Q: What does r2SCAN+D3(BJ)-ATM give for GaYO3 in Pcca?
A: The reciprocal of the direction-averaged inverse hole effective mass is 0.923 mₑ.

Task: estimate the HSE result for SnPt6Mg in P4/mmm (lattice parameters set to MgPt6Al values).
Answer: calculated bandgap energy 0.00 eV

Q: What does HSE give for InMgBr2Cl in P4/mmm (+1% strain applied along the [110] axis)?
A: The lowest optical phonon frequency at Γ (imaginary shown as negative) is -29.22 cm-1.

Task: estimate the r²SCAN result for BiLi2CsBr6 in R-3 (+1% biaxial strain parallel to (10-10), zero out-of-plane strain).
Answer: E_strain 0.641 meV per atom and mean in-plane stress (negative in compression) 0.268 GPa

Task: estimate the PET-OMAD-S (machine-learned potential) result for ordered Ga0.25Al0.75P0.25As0.75 in Cm ((010)-plane biaxial strain: -1.5%).
Answer: cell volume per atom 21.8 Å³/atom

Q: What does EAM (force field) give for TiPt5 in Cmmm?
A: The G_Hill is 52.12 GPa, the Young's modulus E in the Hill approximation is 145.8 GPa, the Hill-averaged Poisson ratio is 0.399, the vL (polycrystal) is 4.096 km s⁻¹, the transverse sound velocity vt of the polycrystalline aggregate is 1.680 km s⁻¹ and the Debye temperature from elastic constants is 227.8 K.

Task: estimate the PET-OMAD-S (machine-learned potential) result for MgSO4 in Cmcm (at 5 GPa).
Answer: bulk elastic modulus 96 GPa
Experimentally, MgSO4 (Cmcm) has a bulk modulus of 64.11 GPa (neutron powder diffraction to 6.4 GPa at room temperature).

Q: What does AM05 give for GaZn2Ti3 in P4/mmm ((001)-plane biaxial strain: -0.75%)?
A: The cell volume per atom is 14.8 Å³/atom.